First-principles data

Crystal  Symmetry  Case  Method  Remark  Result  experiment
BaCd2P2  #164  -  GLLB-SC  -  calculated smallest direct gap 1.495 eV  band gap 1.46 eV (powder, photoluminescence)
MoS2  -  point defect Fe_Mo in a sheet, 1 in 12  PET-OMat-S (machine-learned potential)  -  substitution energy 2.50 eV  -
auricupride (AuCu3)  -  neutral point defect H_i, 32-atom cell, Cu-rich  DFT-r2SCAN  -  defect formation energy 0.34 eV  -
MgNi2O3  #164  (10-10) facet, 5.1 Å film  SevenNet-0 (machine-learned potential)  -  surface energy 2.16 J/m2  -
AsLiRh2  #225  (110) facet, 10.3 Å film  r2SCAN+rVV10  doubtful: it includes the strain energy of another functional's geometry  surface energy 1.28 J/m2  -
HfPtSi2  Pmc21  (010) surface, 6.8 Å film  MACE-MPA-0 (machine-learned potential)  -  surface energy 2.24 J/m2  -
BiCuOSe  #129  (100) facet, 7.9 Å film  HSEsol  -  calculated smallest direct gap 1.216 eV  -
MnS  #225  -  SevenNet-0 (machine-learned potential)  not the ground state  volume 16.8 Å³/atom  volume 17.82 Å³/atom (diffraction)
Al2PSb  P-4m2  neutral Al-on-Sb antisite, 32-atom cell  DFT-PBEsol  doubtful: the moment doesn't fit the electron count, so bands are partly filled on this k-mesh  calculated gap between filled and empty levels 0.000 eV  -
AsGaIn2P2  #8  -  LAK  -  hole mass (harmonic mean over directions) 0.200 m_e  -
AlAs2Ga3Sb2  #160  neutral point defect V_Sb (next to 4 Ga), 32-atom cell  DFT-PBE  -  mean outward shift of the defect site's first shell of neighbours -0.064 Å; largest shift of a host atom 0.362 Å  -
AlGaS3  #12  (001) facet, 13.8 Å film  DFT (LDA)  -  calculated band gap 1.24 eV  -
ilmenite MgO3Sn  -  (11-20) facet, 7.9 Å film  rigid-ion Morse (force field)  -  surface energy 1.92 J/m2  -
AlAs2Br2Nb  #6  freestanding sheet, 1 layer  HSE06@PBE  -  calculated band gap 1.05 eV  -
GeZrO4  Cmmm  (010) surface, 10.0 Å film  DFT-PBE  -  calculated band gap 0.65 eV  -
CdS  #186  (10-10) facet, 7.3 Å film  DFT-PBEsol  -  electron affinity 4.54 eV  CdS (wurtzite, P63mc): electron affinity 4.73 eV